{"compound": "INi2P", "space_group": "Pmn21, orthorhombic", "system": "on the lattice of Cr2PI", "method": "PBE", "average nearest-neighbor distance [Å]": 2.341, "⟨d_NN⟩ (Ni site, 4-fold coordination) [Å]": 2.365}
{"compound": "monteponite (cadmium(II) oxide)", "system": "-0.8% uniaxial strain along [110]", "method": "PBE", "minimum optical phonon frequency ω_min at the Γ point (imaginary modes negative) [1/cm]": 224.6}
{"compound": "Ca2OsH6", "space_group": "Fm-3m", "method": "PBE", "calculated E_g^dir [eV]": 2.673}
{"compound": "O8SiSn3", "space_group": "Cmmm, orthorhombic", "system": "+1% biaxial strain in the (100) plane", "method": "BLYP", "electron band mass [m_e]": 0.20}
{"compound": "Al7Cu2Ru5", "space_group": "P4/mmm, tetragonal", "system": "+1.6% biaxial strain in the (001) plane", "method": "PBEsol", "calculated energy band gap [eV]": 0.00}
{"compound": "N2TiZr", "space_group": "P-6m2, hexagonal", "method": "r²SCAN", "remark": "doubtful", "average Fermi velocity [10⁵ m/s]": 4.148}
{"compound": "Al2GaSiSr", "space_group": "P-3m1, trigonal", "system": "-2% uniaxial strain along [1-100]", "method": "PBE", "D(E) averaged from about 0.2 eV below to about 0.2 eV above E_F [states/eV per atom]": 0.284, "E_strained − E_unstrained [meV/atom]": 1.500, "uniaxial stress σ (positive in tension) [GPa]": -1.053}
{"compound": "In2YAl3N6", "space_group": "Cm", "system": "+1% biaxial strain in the (001) plane", "method": "PBEsol", "volume [Å³ per atom]": 13.2}
{"compound": "wurtzite gallium(III) nitride", "method": "PBEsol", "remark": "without LO-TO splitting", "highest-frequency Γ mode without LO–TO splitting [1/cm]": 681, "experimental value": "highest zone-centre phonon 692 cm⁻¹ (300 K, inelastic x-ray scattering)"}
{"compound": "ClLiNNb", "space_group": "P-6m2, hexagonal", "system": "+1.6% biaxial strain in the (0001) plane", "method": "r2SCAN+D3(BJ)", "volume [Å³ per atom]": 13.3}
{"compound": "Ge5Si3", "space_group": "R3m", "system": "+0.75% uniaxial strain along [0001]", "method": "Tersoff (force field)", "volume [Å³ per atom]": 21.7}
{"compound": "C2InNb", "space_group": "P63mc, hexagonal", "system": "-1.2% biaxial strain in the (11-20) plane", "method": "PBEsol", "ε_zz (z normal to the (11-20) plane) [%]": 1.199}
{"compound": "AlAsPSc", "space_group": "Cc, monoclinic", "method": "PET-OMat-S (machine-learned potential)", "formation energy from the elements [eV/atom]": -0.68}
{"compound": "LiSbSe2", "space_group": "I41/amd", "system": "-0.75% biaxial strain in the (100) plane", "method": "r²SCAN", "E_strained − E_unstrained [meV/atom]": 0.967, "mean in-plane stress σ_∥ (positive = tensile) [GPa]": -0.928}
{"compound": "Ag3Zn", "space_group": "R-3m, rhombohedral", "method": "PBEsol", "remark": "without LO-TO splitting", "highest-frequency Γ mode without LO–TO splitting [1/cm]": 210}
{"compound": "SeSn2Te", "space_group": "P4/mmm, tetragonal", "method": "rSCAN", "remark": "doubtful: it includes the strain energy of another functional's geometry", "formation energy from the elements [eV/atom]": -0.29}